Calculated properties

compound & space group & measured & theory & result \\
\hline
Ga$_5$P$_2$As$_2$Sb & No. 119 & - & MACE-MPA-0 (machine-learned potential) & G$_{VRH}$ 35.76 GPa; Hill Young's modulus E$_H$ 90.89 GPa; elastic modulus C$_{11}$ 116.9 GPa; elastic modulus C$_{12}$ 29.85 GPa; elastic modulus C$_{13}$ 51.00 GPa; elastic modulus C$_{33}$ 97.25 GPa \\
rhombohedral stannous telluride & - & SnTe (Fm-3m): bulk modulus 37.8 GPa (isotropic average of measured elastic constants) & PBEsol & bulk modulus K 47 GPa \\